First-principles data

When tetragonal TiHfSi (space group I4/mmm) is calculated with LDA, the electronic DOS in a window of about ±0.2 eV centered on the Fermi energy is 0.807 states/eV per atom and the energy per atom referenced to the P6̄2m structure is 19.39 meV atom⁻¹.
When orthorhombic AlZnZr₂ (space group Pmmm) is calculated with HSE06, the electronic DOS in a window of about ±0.2 eV centered on the Fermi energy is 0.575 states/eV per atom and the average Fermi velocity is 3.545 10⁵ m/s.
We ran LDA on tetragonal Sn₄CGe₃ (space group P4̄m2) and found that its electronic DOS in a window of about ±0.2 eV centered on the Fermi energy is 0.163 states/eV per atom.
We ran r²SCAN on tetragonal BiTi₂Sc₂Sb (space group I4mm) and found that its electronic DOS in a window of about ±0.2 eV centered on the Fermi energy is 1.099 states/eV per atom.
We ran PBEsol on Ta2Nb2CN (space group P3m1) (+2% biaxial strain in the (0001) plane, other dimensions held) and found that its electronic DOS in a window of about ±0.2 eV centered on the Fermi energy is 0.398 states/eV per atom, its energy difference ΔE with respect to the unstrained lattice is 19.66 meV atom⁻¹ and its mean in-plane normal stress in the tension-positive convention is 11.18 GPa.
We ran r²SCAN on cubic PtAuTiMg (space group F4̄3m) and found that its electronic DOS in a window of about ±0.2 eV centered on the Fermi energy is 0.705 states/eV per atom, its average Fermi velocity is 4.521 10⁵ m/s, its Drude plasma energy ħω_p averaged over directions is 5.028 eV and its product of resistivity and electron mean free path, averaged over directions is 9.746 10⁻¹⁶ Ω m².
We ran HSE06 on V3Al (space group P4/mmm) (-2.4% biaxial strain in the (100) plane) and found that its electronic DOS in a window of about ±0.2 eV centered on the Fermi energy is 0.594 states/eV per atom, its average Fermi velocity is 3.157 10⁵ m/s, its energy difference ΔE with respect to the unstrained lattice is 15.73 meV atom⁻¹ and its mean in-plane normal stress in the tension-positive convention is -7.599 GPa.
When VHfS4 (space group P-6m2) (on the lattice of WHfS4) is calculated with AM05+SOC, the electronic DOS in a window of about ±0.2 eV centered on the Fermi energy is 0.353 states/eV per atom, the largest atomic spin magnetic moment is 0.779 μB and the largest magnitude of the atomic orbital moment μL is 0.005 μB.
We ran r²SCAN on Pd3Ag (space group I4/mmm) and found that its electronic DOS in a window of about ±0.2 eV centered on the Fermi energy is 1.292 states/eV per atom, its average Fermi velocity is 2.527 10⁵ m/s, its Drude plasma energy ħω_p averaged over directions is 4.853 eV, its intraband plasma energy for polarisation parallel to the basal plane is 5.265 eV, its product of resistivity and electron mean free path, averaged over directions is 8.475 10⁻¹⁶ Ω m² and its ab-plane ρ × λ is 7.721 10⁻¹⁶ Ω m².
We ran BEEF-vdW on orthorhombic CoCrNb (space group Imma) (at 3 GPa) and found that its electronic DOS in a window of about ±0.2 eV centered on the Fermi energy is 1.428 states/eV per atom.
When hexagonal InY₂ (space group P6₃/mmc) is calculated with vdW-DF3-opt2, the electronic DOS in a window of about ±0.2 eV centered on the Fermi energy is 1.444 states/eV per atom.
We ran LDA on cubic Ti₂WZr (space group Fm3̄m) and found that its electronic DOS in a window of about ±0.2 eV centered on the Fermi energy is 1.750 states/eV per atom and its average Fermi velocity is 3.897 10⁵ m/s.
When PtPdNi2Si2 (space group P4mm) is calculated with r²SCAN, the electronic DOS in a window of about ±0.2 eV centered on the Fermi energy is 0.147 states/eV per atom, the Drude plasma energy ħω_p averaged over directions is 3.650 eV, the intraband plasma energy for polarisation parallel to the basal plane is 3.829 eV, the intraband plasma energy for polarisation parallel to the c axis is 3.263 eV, the product of resistivity and electron mean free path, averaged over directions is 27.78 10⁻¹⁶ Ω m² and the ab-plane ρ × λ is 25.15 10⁻¹⁶ Ω m².
We ran rev-vdW-DF2 on tetragonal CrNb₈ (space group I4/mmm) and found that its electronic DOS in a window of about ±0.2 eV centered on the Fermi energy is 1.380 states/eV per atom.
We ran r2SCAN+SOC on MgNi2Sb (space group Fm-3m) and found that its electronic DOS in a window of about ±0.2 eV centered on the Fermi energy is 0.399 states/eV per atom.
We ran v2-sregTM on rhombohedral GaIn₄PSb₄ (space group R3m) and found that its electronic DOS in a window of about ±0.2 eV centered on the Fermi energy is 0.034 states/eV per atom.
When AuCd2Ga (space group R3m) (on the lattice of AuIn2Ga) is calculated with r2SCAN+SOC, the electronic DOS in a window of about ±0.2 eV centered on the Fermi energy is 0.376 states/eV per atom and the average Fermi velocity is 10.02 10⁵ m/s.
We ran LDA on Sc2InS (space group R3m) and found that its electronic DOS in a window of about ±0.2 eV centered on the Fermi energy is 0.548 states/eV per atom.
When 3R-niobium(IV) sulfide (applied [112̄0]–[0001] shear of +4.5%) is calculated with HSE06+D3(BJ), the electronic DOS in a window of about ±0.2 eV centered on the Fermi energy is 0.701 states/eV per atom, the average Fermi velocity is 3.002 10⁵ m/s, the energy difference ΔE with respect to the unstrained lattice is 2.007 meV atom⁻¹ and the shear stress σs is 0.784 GPa.
When trigonal CrTaC (space group P3m1) ((112̄0) plane strained biaxially by -0.75%) is calculated with r2SCAN+SOC, the electronic DOS in a window of about ±0.2 eV centered on the Fermi energy is 0.420 states/eV per atom and the average Fermi velocity is 4.039 10⁵ m/s.
When rhombohedral Ga₃B₂P₃Sb₂ (space group R3m) is calculated with r²SCAN, the electronic DOS in a window of about ±0.2 eV centered on the Fermi energy is 0.104 states/eV per atom.
When orthorhombic Al₆NbTi (space group Cmmm) is calculated with WC, the electronic DOS in a window of about ±0.2 eV centered on the Fermi energy is 0.321 states/eV per atom.
When InGa2NAs2 (space group Imm2) is calculated with r²SCAN, the electronic DOS in a window of about ±0.2 eV centered on the Fermi energy is 0.045 states/eV per atom.
We ran MS2 on Mo2WAl (space group P4/mmm) (on the lattice of Ti2WAl) and found that its electronic DOS in a window of about ±0.2 eV centered on the Fermi energy is 1.263 states/eV per atom and its average Fermi velocity is 2.480 10⁵ m/s.
When tetragonal ZrSc₂Mg (space group P4/mmm) is calculated with SOGGA, the electronic DOS in a window of about ±0.2 eV centered on the Fermi energy is 1.128 states/eV per atom and the average Fermi velocity is 2.256 10⁵ m/s.
We ran rev-vdW-DF2 on trigonal TiMo₃C₂Ge₂ (space group P3m1) (remark: doubtful) and found that its electronic DOS in a window of about ±0.2 eV centered on the Fermi energy is 0.443 states/eV per atom.
When hexagonal Mo₆Ge₂P (space group P6̄2m) is calculated with HSE06, the electronic DOS in a window of about ±0.2 eV centered on the Fermi energy is 0.515 states/eV per atom.
We ran r2SCAN+D3(BJ)-ATM on orthorhombic Ga₂NSb (space group Pmc2₁) (at 4 GPa) and found that its electronic DOS in a window of about ±0.2 eV centered on the Fermi energy is 0.165 states/eV per atom.
When trigonal Al₂AuPt₃Y₂ (space group P3m1) is calculated with TM, the electronic DOS in a window of about ±0.2 eV centered on the Fermi energy is 0.541 states/eV per atom.
When orthorhombic Ga₂VTa (space group Amm2) is calculated with r2SCAN+SOC, the electronic DOS in a window of about ±0.2 eV centered on the Fermi energy is 0.308 states/eV per atom and the average Fermi velocity is 3.483 10⁵ m/s.
We ran WC on platinum (Pt) (+2% [111] uniaxial strain) and found that its electronic DOS in a window of about ±0.2 eV centered on the Fermi energy is 1.814 states/eV per atom, its average Fermi velocity is 4.205 10⁵ m/s, its Drude plasma energy ħω_p averaged over directions is 8.782 eV, its intraband plasma energy for polarisation parallel to the basal plane is 8.985 eV, its intraband plasma energy for polarisation parallel to the c axis is 8.363 eV and its product of resistivity and electron mean free path, averaged over directions is 3.522 10⁻¹⁶ Ω m². When unstrained Pt (Fm-3m) is measured, the plasma energy is 5.15 eV (Drude fit by eye to infrared optical constants), the plasma energy is 6.6 eV (300 K, infrared Drude fit) and the plasma energy is 5.1 eV.
When orthorhombic zirconium disilicide (ZrSi₂) (space group Cmcm) (-3% [100] uniaxial strain) is calculated with HSE06, the electronic DOS in a window of about ±0.2 eV centered on the Fermi energy is 0.189 states/eV per atom, the energy difference ΔE with respect to the unstrained lattice is 10.84 meV atom⁻¹ and the stress along the uniaxial loading direction (positive for tension) is -7.059 GPa.